r2SCAN+rVV10 run on Ba3SmInS6 (space group R-3c) (remark: without LO-TO splitting) finished: highest optical phonon frequency at Γ = 314 cm^-1
r²SCAN run on tetragonal YNbO4 (space group I41/a) (remark: without LO-TO splitting) finished: highest optical phonon frequency at Γ = 801 cm^-1; vs expt.: YNbO4 (M fergusonite (monoclinic), C2/c): highest zone-centre phonon 815 cm⁻¹ (powder, Raman-active modes only, Raman spectroscopy)
r2SCAN+U run on AgNiIrF6 (space group P-31c) (remark: without LO-TO splitting) finished: highest optical phonon frequency at Γ = 528 cm^-1
r²SCAN run on orthorhombic potassium beryllium phosphate (space group Pna21) (remark: without LO-TO splitting) finished: highest optical phonon frequency at Γ = 1213 cm^-1
r²SCAN run on stannite silver zinc tin sulfide (remark: without LO-TO splitting) finished: highest optical phonon frequency at Γ = 338 cm^-1
r²SCAN run on orthorhombic Ba3 Ge1 Mg1 N4 (space group Pnna) (remark: without LO-TO splitting) finished: highest optical phonon frequency at Γ = 635 cm^-1
r²SCAN run on tetragonal Cu2 La1 O2 Sc1 Se2 (space group P4mm) (remark: without LO-TO splitting) finished: highest optical phonon frequency at Γ = 484 cm^-1
r²SCAN run on rutile magnesium fluoride (space group P42/mnm) (remark: without LO-TO splitting) finished: highest optical phonon frequency at Γ = 517 cm^-1; vs expt.: highest zone-centre phonon 515 cm⁻¹ (polarized Raman scattering at room temperature)
r2SCAN+rVV10 run on BaSb (space group P-6m2) (remark: without LO-TO splitting) finished: highest optical phonon frequency at Γ = 130 cm^-1
r2SCAN+rVV10 run on monoclinic Ba3 Mg2 Sb4 (space group C2/m) (remark: without LO-TO splitting) finished: highest optical phonon frequency at Γ = 244 cm^-1
r²SCAN run on monoclinic bismuth selenite (space group P21/c) (remark: without LO-TO splitting) finished: highest optical phonon frequency at Γ = 821 cm^-1
r2SCAN+rVV10 run on Li2HgGeSe4 (space group I-42m) (remark: without LO-TO splitting) finished: highest optical phonon frequency at Γ = 373 cm^-1
r²SCAN run on double perovskite Ba2TmRuO6 (remark: without LO-TO splitting) finished: highest optical phonon frequency at Γ = 775 cm^-1
r²SCAN run on orthorhombic Sc2 Te1 (space group Pnma) (remark: without LO-TO splitting) finished: highest optical phonon frequency at Γ = 246 cm^-1
r2SCAN+U run on monoclinic In1 O4 W1 (space group P21/c) (remark: without LO-TO splitting) finished: highest optical phonon frequency at Γ = 839 cm^-1
r²SCAN run on rhombohedral Ru3 Sn2 Ta2 (space group R3m) (remark: without LO-TO splitting) finished: highest optical phonon frequency at Γ = 240 cm^-1